Calculated properties

[MACE-MPA-0 (machine-learned potential)] orthorhombic perovskite AlScO3, uniaxially strained by +3% along [001]: volume = 9.7 Å³/atom [measured: unstrained AlScO3 (Pnma): volume = 9.30 Å³/atom (283 K, diffraction)]
[r²SCAN+D3(BJ)] ordered InTe0.5Se0.5 (P3m1): volume = 32.6 Å³/atom
[DFT-PBE] ordered Cs0.5K0.5F (R-3m): volume = 24.0 Å³/atom
[DFT-PBE] Ga3AlAs4 (Amm2): volume = 23.9 Å³/atom
[DFT-PBE] Fe2YB2 (I4/mmm): volume = 12.3 Å³/atom
[PBE+D3(BJ)] ordered In0.75Ga0.25Se0.625S0.375 (P3m1): volume = 26.9 Å³/atom
[DFT-PBEsol] ordered KCd0.5Zn0.5Sb (P-6m2): volume = 32.3 Å³/atom
[PET-OMAD-S (machine-learned potential)] Al3MoTi4 (Cm): volume = 15.8 Å³/atom
[PBE+D3(BJ)] 1T-NbTe2 (P-3m1), biaxial ε∥ = -3%, (0001) plane: volume = 24.3 Å³/atom [measured: unstrained NbTe2 (C2/m): volume = 26.20 Å³/atom (diffraction)]
[DFT-PBE] LiGa2 (Fm-3m): volume = 17.9 Å³/atom
[DFT (LDA)] Mg5S4Se (R3m): volume = 23.1 Å³/atom
[DFT-PBEsol] ordered ZnS0.2Te0.8 (R3m): volume = 26.9 Å³/atom
[PET-OMat-S (machine-learned potential)] NiFe3Na3O8 (R-3m): volume = 11.3 Å³/atom
[PET-MAD-S 1.6 (machine-learned potential)] rock-salt ZnO (Fm-3m): volume = 9.7 Å³/atom [measured: ZnO (P63mc): volume = 11.90 Å³/atom (298 K, diffraction)]
[DFT (LDA)] GaAlAsSb (R3m), +0.8% biaxial strain in the (0001) plane: volume = 25.5 Å³/atom
[SevenNet-l3i5 (machine-learned potential)] AgZnNiPd (Cm): volume = 14.7 Å³/atom
[DFT (LDA)] rutile-type WO2: volume = 10.8 Å³/atom [measured: WO2 (P21/c): volume = 11.09 Å³/atom (diffraction)]
[DFT-PBEsol] FeTe (Cmcm): volume = 16.7 Å³/atom [measured: FeTe (P63/mmc): volume = 17.67 Å³/atom (diffraction)]
[PET-OMat-S (machine-learned potential)] Os2YSi2 (I4/mmm): volume = 16.9 Å³/atom
[PET-MAD-S 1.6 (machine-learned potential)] ZnS (P63mc), +0.75% uniaxial strain along [0001]: volume = 19.7 Å³/atom [measured: unstrained ZnS (16-layer polytype, P63mc): volume = 19.78 Å³/atom (diffraction)]
[DFT-PBE] Ga2CoRu (P4/mmm), at 6 GPa: volume = 12.7 Å³/atom
[PET-OMAD-S (machine-learned potential)] ordered Cd0.75Hg0.25S (P3m1): volume = 24.9 Å³/atom
[DFT-PBE] defect chalcopyrite CdIn2Te4 (I-4), +0.8% uniaxial strain along [001]: volume = 37.4 Å³/atom [measured: unstrained CdIn2Te4 (I-4): volume = 34.10 Å³/atom (diffraction)]
[DFT-PBE] B2 MnZn (Pm-3m), +1.6% biaxial strain in the (001) plane: volume = 13.8 Å³/atom [measured: unstrained MnZn (Pm-3m): volume = 14.47 Å³/atom (diffraction)]